{"compound": "RuCo3", "space_group": "P-6m2", "method": "MACE-MPA-0 (machine-learned potential)", "volume [Å³/atom]": 11.8}
{"compound": "Hf₄NO", "space_group": "P2₁/c", "method": "GGA-PBEsol", "volume [Å³/atom]": 15.0}
{"compound": "Cd₃MgS₃Se", "space_group": "Pmm2", "method": "GGA-PBEsol", "volume [Å³/atom]": 25.0}
{"compound": "w-aluminum nitride", "method": "SG4", "volume [Å³/atom]": 10.4, "measured": "volume = 10.43 Å³/atom (diffraction)"}
{"compound": "GaAl3P2Sb2", "space_group": "Cm", "method": "PET-OMat-S (machine-learned potential)", "volume [Å³/atom]": 25.2}
{"compound": "WMoC", "space_group": "Pca2₁", "method": "PET-MAD-S 1.6 (machine-learned potential)", "volume [Å³/atom]": 12.4}
{"compound": "Mg₂Y₃Au₃In", "space_group": "Amm2", "method": "GGA-PBEsol", "volume [Å³/atom]": 22.1}
{"compound": "NbSn₂", "space_group": "Fddd", "method": "HSE", "volume [Å³/atom]": 22.2, "measured": "volume = 22.19 Å³/atom (diffraction)"}
{"compound": "Na3Li2SbO5", "space_group": "Cm", "method": "r²SCAN", "volume [Å³/atom]": 12.0}
{"compound": "Pb2HfZrO6", "space_group": "R-3", "method": "MACE-MPA-0 (machine-learned potential)", "volume [Å³/atom]": 14.4}
{"compound": "SrMg₆Zn₄", "space_group": "P6̄m2", "method": "r²SCAN", "volume [Å³/atom]": 21.1}
{"compound": "ScMnGe", "space_group": "Pnma", "method": "HSE", "remark": "not the ground state", "volume [Å³/atom]": 18.2}